Computed values

2H-CuAlO2 (P63/mmc), -2% biaxial strain in the (11-20) plane by PET-OMat-S (machine-learned potential) -> mean atomic volume 10 Å3/atom; vs expt.: unstrained CuAlO2 (P63/mmc): volume 9.99 Å³/atom (diffraction)
CaAg3Ga2 (Cmmm), +1% biaxial strain in the (001) plane by r²SCAN-L -> N(E) within ~0.2 eV of E$_{F}$ 0.354 states/eV per atom, strain-induced change in total energy 1.846 meV/atom, avg. in-plane stress (+ = tension) 1.263 GPa
Ga$_{2}$NP (R3m) by AM05 -> theoretical E$_{gap}$ 0.0 eV
As$_{3}$CdMgPPbSi (P1) by PBEsol -> formation energy per atom -0.1 eV atom⁻¹
AgCu$_{2}$Rh (Fm$\bar{3}$m) by PET-MAD-S 1.6 (machine-learned potential) -> formation energy per atom 0.1 eV atom⁻¹
AsCuS (P$\bar{3}$m1), under biaxial strain of -1.6% in the (10$\bar{1}$0) plane by r2SCAN (remark: without LO-TO splitting) -> top zone-centre optical mode 378 1/cm
D019 Co$_{3}$W, under biaxial strain of -3% in the (10$\bar{1}$0) plane by PBEsol -> net magnetization 0.1 μB/atom
NbCu2Zn3 (P4/mmm) by AM05 -> mean atomic volume 13 Å3/atom
GaRuTi (Imma) by PBEsol -> longitudinal acoustic velocity (polycrystalline average) 5.818 km s⁻¹, polycrystalline shear wave velocity 2.950 km s⁻¹, Θ$_{D}$ (elastic) 400.4 K
Al$_{2}$CaSr (Amm2) by HSE06 -> polycrystalline shear wave velocity 2.698 km s⁻¹, Θ$_{D}$ (elastic) 285.1 K
AsBaGaRh$_{2}$ (I4mm) by HSE06 -> N(E) within ~0.4 eV of E$_{F}$ 0.228 states/eV per atom
GeSe (P$\bar{1}$) by LDA -> theoretical E$_{gap}$ 0.0 eV; vs expt.: GeSe (Pnma): band gap 1.0 eV (single crystal, optical absorption)
AsBi$_{3}$Sn$_{2}$Zn$_{2}$ (C2) by HSE06 -> mean atomic volume 32 Å3/atom
BCo (Pnma), under biaxial strain of -1.6% in the (001) plane by r2SCAN (remark: without LO-TO splitting) -> top zone-centre optical mode 776 1/cm
Hf$_{4}$InNb$_{4}$Sn (Cmmm) by PBEsol -> bulk elastic modulus 135 GPa
LiZrCu4 (F-43m) by PET-OMat-S (machine-learned potential) -> formation energy per atom -0.1 eV atom⁻¹